Simulation summary

CrOs₃ (#59)
functional: HSE06
average volume per atom: 13.2 Å³/atom

SrGeS₂ (#123)
functional: M06-SX
average volume per atom: 24.4 Å³/atom

PbRhF₆ (#166)
functional: SevenNet-0 (machine-learned potential)
average volume per atom: 13.9 Å³/atom

BaNb2O6 (Pmma), +0.8% biaxial strain in the (010) plane
functional: r2SCAN
average volume per atom: 14.3 Å³/atom
measured: unstrained BaNb2O6 (P21/c): volume 13.86 Å³/atom (diffraction)

PdNi6Sn4 (P3m1)
functional: PBEsol
average volume per atom: 14.8 Å³/atom

Zn₅SeTe₄ (#8), [001] axis strained uniaxially by +2%
functional: LDA
average volume per atom: 26.9 Å³/atom

Cu2HfP2 (P-3m1), -1% biaxial strain in the (0001) plane
functional: TM
average volume per atom: 14.6 Å³/atom

Si₂GeSn (#25), +1.5% (001) biaxial strain
functional: LDA
average volume per atom: 24.0 Å³/atom

Lu6CN2 (C2/m)
functional: MACE-MPA-0 (machine-learned potential)
average volume per atom: 19.4 Å³/atom

LaPt₄CuGa₂ (#12)
functional: r2SCAN
average volume per atom: 17.5 Å³/atom

Hf₃SSeTe₄ (#156)
functional: r2SCAN+D3(BJ)
average volume per atom: 28.3 Å³/atom

Hf₃TiFe₈ (#160), -1.5% (101̄0) biaxial strain
functional: PET-OMat-S (machine-learned potential)
average volume per atom: 13.4 Å³/atom

Ga₆BAs₇ (#160)
functional: r2SCAN
average volume per atom: 21.5 Å³/atom

tungsten(V) oxide (W₂O₅) (#15), -2% (001) biaxial strain
functional: PBEsol
average volume per atom: 11.5 Å³/atom

tungsten digermanide (WGe₂) (#70)
functional: r2SCAN-L
average volume per atom: 15.4 Å³/atom

Be₃ZnTe₃S (#46)
functional: HSE06
average volume per atom: 21.7 Å³/atom

La₄NbZrO₁₀ (#38)
functional: PBEsol
average volume per atom: 17.0 Å³/atom

Pt4Au3 (R3)
functional: EAM (force field)
average volume per atom: 15.8 Å³/atom

V₇Ru (#139)
functional: SOGGA11
average volume per atom: 14.0 Å³/atom

Pb₄Zn₃Se₇ (#160), pressure: 2 GPa
functional: PBEsol
average volume per atom: 23.0 Å³/atom

PtPd₂Cu₆ (#12)
functional: EAM (force field)
average volume per atom: 12.6 Å³/atom

NbCo₄Al₃ (#139)
functional: r2SCAN
average volume per atom: 12.2 Å³/atom

GeSi₇C₂ (#160)
functional: SevenNet-0 (machine-learned potential)
average volume per atom: 16.2 Å³/atom

Ba₂Zn₇Tl (#115)
functional: optPBE-vdW
average volume per atom: 24.3 Å³/atom

La₈P₄Se₂S (#12)
functional: MACE-MPA-0 (machine-learned potential)
average volume per atom: 29.0 Å³/atom

ZrPt2Sn (P42/mmc)
functional: r2SCAN
average volume per atom: 18.9 Å³/atom

TiCuB (P-3m1)
functional: PET-MAD-S 1.6 (machine-learned potential)
average volume per atom: 11.5 Å³/atom

Na2SrSe2 (P-3m1), +2% biaxial strain in the (11-20) plane
functional: PBEsol
average volume per atom: 27.7 Å³/atom

SrCuGe (P63/mmc)
functional: HSE06
average volume per atom: 23.9 Å³/atom

Mg₂HgS₂Te (#36)
functional: PBEsol
average volume per atom: 26.3 Å³/atom

Mn (Pm-3n)
functional: SevenNet-l3i5 (machine-learned potential)
average volume per atom: 11.1 Å³/atom
measured: Mn (I-43m): volume 12.20 Å³/atom (diffraction)

Zr₃V₂C₃N₂ (#139)
functional: MACE-MPA-0 (machine-learned potential)
average volume per atom: 11.4 Å³/atom